Within SevenNet-l3i5 (machine-learned potential), CdZnS2 (P-4m2) (-0.5% biaxial strain in the (110) plane) is found to have a volume of 23.0 Å³ per atom. Within MS2, LaH2F (P6/mmm, hexagonal) (-2% uniaxial strain along [11-20]) is found to have a volume of 17.2 Å³ per atom. LiLaCdSb2 (Pmmm, orthorhombic) was studied in DFT-r2SCAN, where its volume equals 26.3 Å³ per atom. Within LAK, MoFe2Al (I4/mmm, tetragonal) (remark: doubtful: it relaxed to a cell whose proportions differ from the given one's by over 8%) is found to have a volume of 14.0 Å³ per atom. Within MACE-MPA-0 (machine-learned potential), lacunar spinel Mo4GaSe8 is found to have a volume of 21.0 Å³ per atom. When Mo4GaSe8 (F-43m) is measured, the volume is 20.17 Å³/atom (100 K, diffraction). TaSi3C2Ge2 (Pm) (+1.6% uniaxial strain along [100]) was studied in DFT-PBE, where its volume equals 14.8 Å³ per atom. Within DFT-PBEsol, zinc-blende Si0.5Ge0.5 (F-43m, cubic) (-1.6% biaxial strain in the (110) plane) is found to have a volume of 20.7 Å³ per atom. Mg5Cd3S8 (P222) was studied in PET-OMAD-S (machine-learned potential), where its volume equals 23.3 Å³ per atom. HgGeSe2 (Pmn21, orthorhombic) (-2.4% biaxial strain in the (001) plane) was studied in DFT-PBEsol, where its volume equals 22.8 Å³ per atom. InGa2AlAs4 (R3m, rhombohedral) (-1% uniaxial strain along [0001]) was studied in GFN1-xTB (tight binding), where its volume equals 23.6 Å³ per atom. Within PET-OMAD-S (machine-learned potential), Sn2GeTe3 (P-3m1, trigonal) (+1.2% uniaxial strain along [1-100]) is found to have a volume of 29.2 Å³ per atom. Within DFT-r2SCAN, MgW2 (Fd-3m, cubic) is found to have a volume of 18.0 Å³ per atom.